Calculated properties

Task: estimate the DFT (r2SCAN) result for Mg2MnH6 in Fm-3m.
Answer: E_form -0.2 eV atom⁻¹

Task: estimate the DFT (r2SCAN) result for Ti3B in Cmcm, No. 63.
Answer: maximum on-site magnetic moment 0.35 μB, magnetization 0.00 T, absolute spin polarisation at the Fermi level 0.00 % and energetic preference for ferromagnetism over the lowest-lying alternative ordering -11.7 meV per magnetic atom

Task: estimate the DFT (r2SCAN) result for Hf2ZnO5 in Cmc2_1, No. 36.
Answer: net magnetization 0.0 μB/atom

Task: estimate the DFT (r2SCAN) result for Ti6S in Cmcm, No. 63.
Answer: compression modulus 118 GPa

Q: What does optB86b-vdW give for PbNaTe in P-3m1, No. 164?
A: The E_form is -0.3 eV atom⁻¹.

Q: What does r2SCAN+U give for Ti3Al2O5 in C2/m, No. 12?
A: The E_form is -2.5 eV atom⁻¹.

As measured, TlGaTe2 (I4/mcm) has a volume of 30.48 Å³/atom (diffraction).
Q: What does r2SCAN+rVV10 give for thallium gallium telluride (TlGaTe2) in P2_1/c, No. 14 (NM calculation)?
A: The atomic volume is 32 Å³ per atom.

Q: What does DFT (r2SCAN) give for a (20-21) slab of AlMn3NbHf in P6_3mc, No. 186?
A: The surface energy γ is 2.2 J/m2.

Task: estimate the HSEsol result for CuLiTe in F-43m, No. 216.
Answer: E_form -0.7 eV atom⁻¹

Q: What does DFT (r2SCAN) give for a (101) slab of aluminum orthophosphate (AlPO4) in I4_1/amd, No. 141?
A: The ionisation energy is 7.3 eV.

Task: estimate the DFT (r2SCAN) result for SnRhIn6Cu8O16 in P-1, No. 2.
Answer: compression modulus 141 GPa

Q: What does DFT (r2SCAN) give for CrIrSi2 in Pmn21?
A: The maximum on-site magnetic moment is 2.30 μB, the magnetization is 0.00 T and the energetic preference for ferromagnetism over the lowest-lying alternative ordering is -13 meV per magnetic atom.

Q: What does r2SCAN+rVV10 give for Ru2P2Se in P2_1/c, No. 14?
A: The atomic volume is 15 Å³ per atom.

Experiment gives CrCl2 (Pnnm) an ordered moment of 3.68 μB (for Cr, 4.2 K).
Q: What does r2SCAN+rVV10 give for chromous chloride (CrCl2) in Pnnm, No. 58?
A: The maximum on-site magnetic moment is 3.39 μB, the magnetization is 0.00 T and the energetic preference for ferromagnetism over the lowest-lying alternative ordering is -12 meV per magnetic atom.

Task: estimate the r2SCAN+U result for FeCuY2O5 in P31m, No. 157.
Answer: compression modulus 140 GPa

Q: What does r2SCAN+rVV10 give for boron phosphate (BPO4) in P4_2/m, No. 84?
A: The net magnetization is 0.0 μB/atom.

Q: What does PET-MAD, harmonic, on a structure that the potential relaxed and DFT didn't give for Mo2YN3 in P-3, No. 147?
A: The lowest zone-center optical phonon frequency (MLIP, imaginary shown as negative) is 42 cm⁻¹, the MLIP highest zone-center phonon frequency without the non-analytical correction is 781 cm⁻¹, the phonon ω_min over cell-doubling q (ML potential, < 0 if imaginary) is 7 cm⁻¹, the largest imaginary phonon frequency from a machine-learning potential (given as negative, 0 if none) is 0 cm⁻¹, the highest phonon frequency from a machine-learned interatomic potential is 781 cm⁻¹ and the average vibrational frequency calculated with a machine-learned force field is 378 cm⁻¹.

In experiments on CuSe2 (Pa-3), the band gap is 0 eV (a metal, no gap).
Q: What does r2SCAN+rVV10 give for copper diselenide (CuSe2) in P1, No. 1?
A: The calculated VBM–CBM gap is 0.1 eV.

Task: estimate the AFQMC on cohesion (against r2SCAN) result for Rb2Se2O7 in P1, No. 1.
Answer: change in cohesive energy on going from DFT to auxiliary-field QMC 0.01 eV atom⁻¹

Task: estimate the r2SCAN+rVV10 result for PtIrBr7 in C2/c.
Answer: atomic volume 27 Å³ per atom

Task: estimate the DFT (r2SCAN) result for a (011) slab of V2MgO5 in Cmcm, No. 63.
Answer: electron work function 5.1 eV

Q: What does DFT (r2SCAN) give for the (40-1) surface of Mn5PdPt4 in C2/m?
A: The surface energy γ is 2.1 J/m2.

Task: estimate the hybrid DFT (HSE06) result for AlGaLi2Te4 in I-4, No. 82.
Answer: calculated minimum direct band gap 2.95 eV

Q: What does r2SCAN+rVV10 give for Sn2NiTe3 in Pc, No. 7?
A: The E_form is -0.2 eV atom⁻¹.